{"compound": "YbScSi2", "space_group": "Amm2, No. 38", "system": "under biaxial strain of +1.5% in the (100) plane", "method": "SCAN", "density of states within about 0.2 eV of the Fermi level [states/eV per atom]": 0.534, "mean Fermi velocity [10⁵ m/s]": 3.676}
{"compound": "Ruddlesden-Popper Sr2SnO4", "space_group": "I4/mmm, No. 139", "method": "SevenNet-0 (machine-learned potential)", "lowest optical phonon at the zone centre (negative if imaginary) [cm⁻¹]": 75.20}
{"compound": "Mg2TiSiO6", "space_group": "R-3, No. 148", "system": "ordering with R-3 symmetry, 100% of pairs unlike", "method": "r2SCAN", "remark": "doubtful", "hole mass (harmonic mean over directions) [m_e]": 2.655}
{"compound": "Au", "lab value": "shear modulus = 28.5 GPa (polycrystal, hard-drawn), Young's modulus = 78 GPa (isotropic), C11 = 201.6 GPa (single crystal, 0 K), C12 = 157 GPa (single crystal, 298 K, adiabatic)", "method": "revPBE", "density of states within about 0.2 eV of the Fermi level [states/eV per atom]": 0.289, "mean Fermi velocity [10⁵ m/s]": 13.55, "shear modulus (Hill average) [GPa]": 22.18, "Young's modulus (Hill average) [GPa]": 62.92, "elastic constant C11 [GPa]": 142.0, "elastic constant C12 [GPa]": 121.0}